PBE+U run on Ba3Mn2O5F2 in I4/mmm finished: largest local magnetic moment (spin contribution) = 3.980 μ_B
MACE-MPA-0 (machine-learned potential) run on B2 TiRu in Pm-3m, at 3 GPa (remark: without LO-TO splitting) finished: highest-frequency Γ mode without LO–TO splitting = 216 cm^-1
MS2 run on rhombohedral Cr3NSn in R-3m, (11-20) plane strained biaxially by -1% finished: net spin moment = 0.00 μB/atom
DFT (PBE) run on orthorhombic lead metastannate in Amm2 finished: atomic volume = 14.4 Å³ per atom [measured: PbSnO3 (Fd-3m): volume 15.39 Å³/atom (diffraction)]